ScCN2F (Pmmm)
functional: r2SCAN, on the structure from HSE06, of the electrons alone, at long wavelengths
refractive index from the r2SCAN meta-GGA: 1.897
Δn (r2SCAN): 0.736

Sr2Hg2I (P63/mmc)
functional: GGA-PBEsol
room-temperature resistivity: 54 uOhm cm

CuNa2RbO2 (Pnnm), temperature: 300
functional: r²SCAN
τ_4ph⁻¹/τ_tot⁻¹ for heat-carrying modes (r2SCAN-BTE, T = 300 K): 16 %
r2SCAN BTE mean free path Λ_50 at 50% thermal conductivity accumulation at 300 K: 4.0 nm

Th(CN2)2 (I4/mmm)
functional: r2SCAN+D4
remark: without LO-TO splitting
ω_max(Γ): 2102 cm-1

Tc2ZrSc (Fm-3m)
functional: r²SCAN
formation energy per atom: -0.2 eV/atom

KBO2 (R-3c)
functional: r2SCAN+rVV10
remark: without LO-TO splitting
ω_max(Γ): 1550 cm-1

LuRh3H4 (Pm-3m)
functional: GGA-PBE
theoretical E_gap: 0.0 eV

BiAgLi2Se3 (P-1)
functional: HSE
theoretical E_g (direct): 2.14 eV

AlScF6 (P312), temperature: 300
functional: Boltzmann equation in r2SCAN
mean phonon thermal conductivity at 300 K calculated with the r2SCAN functional: 10.8 W/(m·K)

Li2AuSb (F-43m)
functional: r2SCAN+rVV10
formation energy per atom: -0.6 eV/atom

Sr2H2IBr (P4mm)
functional: HSE
theoretical E_gap: 4.5 eV

CaBC (P-6m2)
functional: GGA-PBEsol
crystallographic density D_x: 3.44 g/cc
electronic DOS g(E_F): 0.26 per eV per atom

Al2Co (Fm-3m)
functional: PBEsol with the coupling to phonons
Sommerfeld coefficient: 6.62 mJ/(mol K²)

GeAsSe (Amm2)
functional: r2SCAN+rVV10
lowest Γ-point optical vibrational wavenumber: 35 cm-1
highest phonon frequency at Γ with the non-analytical term correction: 329 cm-1

Ga (P-3m1)
functional: r2SCAN+rVV10
atomic volume: 18 A^3/atom
experiment: Ga (Cmcm): volume = 18.68 Å³/atom (257 K, diffraction)

BaHfB2O6 (R-3)
functional: r2SCAN+rVV10
lowest Γ-point optical vibrational wavenumber: 72 cm-1
highest phonon frequency at Γ with the non-analytical term correction: 1412 cm-1

TlC2N3 (Cmcm)
functional: optB86b-vdW
magnetic moment: 0.0 μB/atom

type-I clathrate Ba4Si23
functional: r²SCAN
atomic volume: 21 A^3/atom

In2Pd4MgSi (P4/mmm)
functional: a learned potential, which relaxed it where DFT didn't
MLIP-optimized volume: 15.49 A^3/atom
ML-potential formation energy at its own relaxed geometry: -0.640 eV/atom
distance to the convex hull for the structure optimised solely with a machine-learnt potential: 42 meV/atom

Ta3Tl2S6 (R32)
functional: r2SCAN+rVV10
crystallographic density D_x: 8.08 g/cc
energy relative to competing phases: -13 meV/atom
cohesion energy: 5.50 eV/atom
electronic DOS g(E_F): 0.24 per eV per atom

HgBa2 (I4/mmm)
functional: r2SCAN+rVV10
crystallographic density D_x: 5.94 g/cc
energy relative to competing phases: -35 meV/atom
cohesion energy: 2.17 eV/atom
electronic DOS g(E_F): 1.00 per eV per atom

CdBeS4C4N4 (C2)
functional: r²SCAN
crystallographic density D_x: 1.44 g/cc
energy relative to competing phases: 261 meV/atom
cohesion energy: 4.77 eV/atom

PdBi2 (I4/mmm)
functional: r²SCAN
intraband plasma energy at the r2SCAN level: 6.27 eV
r2SCAN resistivity of a square wire of width 8 nm at 300 K: 49.1 uOhm cm
electrical resistivity due to phonon scattering at 77 K, calculated with Ziman's formula and the r2SCAN functional: 9.73 uOhm cm
r2SCAN phonon-limited TCR at 300 K: 0.34 % per K
Drude mean free time of electrons at 300 K from the r2SCAN functional: 3.1 fs
electrical resistivity anisotropy ratio (max/min): 1.23

ZnGeP2S6 (R3)
functional: an independent-particle absorption spectrum (r2SCAN, shifted to HSE06's gap)
birefringence (λ = 589 nm): 0.491
optical constant n at 589 nm: 2.80
theoretical optical absorption edge minus bandgap: 0.57 eV